Calculated properties

With PBE+D3(BJ), we obtain for the point defect V_S⁰ (site 2 of 4) in Hf3ZrS8 (P-3m1) (supercell size: 36 atoms) (remark: doubtful) a total magnetization of the cell of 0.104 Bohr magnetons and a maximum site-projected spin moment of 0.018 Bohr magnetons.
With LDA, we obtain for the (0 1 0) surface plane of Cd2HgSTe2 (Imm2) (4.5 Å thick layer) an electron affinity χ of 4.24 eV.
Calculations on the (100) surface of TiNbO4 (P-421m) (9.5 Å film) with r2SCAN (remark: doubtful: it includes the strain energy of another functional's geometry) yield an E_surf of 0.92 J m⁻².
Calculations on the point defect V_Zr⁰ in HfZrO4 (P-4m2) (supercell size: 24 atoms) with LDA yield a total magnetization of the cell of 4 Bohr magnetons and a maximum site-projected spin moment of 0.659 Bohr magnetons.
With HSE06@PBE, we obtain for the (100) surface of Ga3P2As (Imm2) (3.9 Å film) a calculated VBM–CBM gap of 2.44 eV.
Calculations on the (1 0 0) surface plane of byströmite (MgSb2O6) (7.0 Å thick layer) with PBE yield a calculated VBM–CBM gap of 1.94 eV. As measured, bulk MgSb2O6 (P42/mnm) has an optical gap of 4.3 eV (powder, optical).
Calculations on the (0001) surface of Ni3Sn (P63/mmc) (6.4 Å film) with optB88-vdW yield a calculated VBM–CBM gap of 0.00 eV. Experiment gives bulk Ni3Sn (P63/mmc) a band gap of 0 eV (metallic, no gap).
With PBE, we obtain for Ga8Al2AsP3Sb6 (P1) a ΔHf of -0.24 eV atom⁻¹.
With PBEsol, we obtain for Tl3AsSe2S (Cm) a density of 7.752 g/cc, an average nearest-neighbour interatomic distance of 2.649 angstrom, a lattice parameter along the a axis of 7.242 angstrom, a unit-cell edge length b of 9.602 angstrom, a cell parameter along the c axis of 6.077 angstrom and an angle β between the conventional lattice vectors a and c of 117.1 deg.
Calculations on the (0 1 0) surface plane of Si3Ge (Cc) (13.4-Å-thick slab passivated with hydrogen) with PBEsol (remark: doubtful) yield an average DOS within approximately ±0.2 eV of the Fermi level of 0.043 states/eV per atom.
With PBE+D3(BJ), we obtain for an atomically thin sheet of Hf2Zr2Se5Te3 (Pm) (1-layer) a cleavage energy of 0.46 J m⁻².
With r2SCAN, we obtain for the (1 0 0) surface plane of WMo5 (C2/m) (11.5 Å thick layer) an E_surf of 3.18 J m⁻².